1. Sc2RuCo [Fm-3m]: PET-OMAD-S (machine-learned potential) volume 15.2 Å^3/atom
2. VCsSe3 [No. 20]: DFT (LDA) volume 25.4 Å^3/atom
3. PtTa [No. 51], uniaxial strain ∥ [001]: -2%: DFT (r2SCAN) volume 16.0 Å^3/atom
4. H5NCl2 [No. 44]: rVV10 volume 13.7 Å^3/atom
5. GeSi10C [No. 156], (11-20)-plane biaxial strain: +1.5%: MACE-MPA-0 (machine-learned potential) volume 19.5 Å^3/atom
6. ZnCd3STe3 [No. 160], (11-20)-plane biaxial strain: +1.5%: DFT (PBEsol) volume 30.6 Å^3/atom
7. Cd2GeS4 [No. 82]: DFT (PBEsol) volume 23.0 Å^3/atom
8. SnGe3C6 [No. 119]: hybrid DFT (HSE06) volume 11.3 Å^3/atom
9. Ti4Y4SiGe3 [No. 107]: MACE-MPA-0 (machine-learned potential) volume 20.7 Å^3/atom
10. ZnAu5Sr [No. 119]: HSE12s+SOC volume 19.7 Å^3/atom
11. In2CdGeSbAs3 [No. 8], uniaxial strain ∥ [010]: +0.75%: DFT (PBEsol) volume 28.1 Å^3/atom
12. Pb2AgLiI6 [No. 146], external pressure of 8 GPa: mBEEF volume 30.7 Å^3/atom
13. CdHg2Zn2Se5 [I-4m2], +2% biaxial strain in the (001) plane: CAM-B3LYP volume 27.2 Å^3/atom
14. GaCu4Hf [No. 216]: DFT (PBEsol) volume 13.4 Å^3/atom
15. L12 Zn3Nb: SCAN volume 14.6 Å^3/atom; vs experiment: volume = 15.22 Å³/atom (diffraction)
16. BaSrPBr [R3m]: vdW-DF2 volume 36.7 Å^3/atom
17. GaRhRuTa [No. 216]: TPSS volume 14.8 Å^3/atom
18. ScAsO3 [No. 160]: DFT (LDA) volume 13.8 Å^3/atom
19. Bi2STeI2 [No. 156]: rVV10 volume 36.2 Å^3/atom
20. Ni3Mo [No. 194]: rSCAN volume 11.6 Å^3/atom; vs experiment: Ni3Mo (Pmmn): volume = 11.90 Å³/atom (diffraction)
21. AlSc2N3 [No. 164], (0001)-plane biaxial strain: +0.8%: PET-OMat-S (machine-learned potential) volume 10.6 Å^3/atom
22. zinc-blende indium antimonide: PET-OMAD-S+D3(BJ) (machine-learned potential) volume 33.3 Å^3/atom; vs experiment: volume = 33.85 Å³/atom (diffraction)
23. CaSiAs2 [I-42d]: PET-OMAD-S (machine-learned potential) volume 23.6 Å^3/atom
24. Rb2K2Cs4Se3S [No. 42]: GAM volume 47.5 Å^3/atom
25. SnTl2MgS4 [No. 121]: r²SCAN+rVV10 volume 24.9 Å^3/atom
26. Si5Ge [No. 119]: PET-MAD-S 1.6 (machine-learned potential) volume 20.6 Å^3/atom
27. AlY2Si2 [No. 71]: hybrid DFT (HSE06) volume 20.2 Å^3/atom; vs experiment: volume = 20.17 Å³/atom (diffraction)
28. NiRh2CoLa2 [No. 12]: MACE-MPA-0 (machine-learned potential) volume 17.9 Å^3/atom
29. IrLaH6 [No. 166]: MACE-MPA-0 (machine-learned potential) volume 9.5 Å^3/atom
30. CoSrO6Br [No. 149], uniaxial strain ∥ [0001]: -0.5%: DFT (r2SCAN) volume 12.4 Å^3/atom
31. HfK2H6 [No. 189]: hybrid DFT (HSE06) volume 12.6 Å^3/atom
32. AgSnGaF6 [P3]: rVV10 volume 13.8 Å^3/atom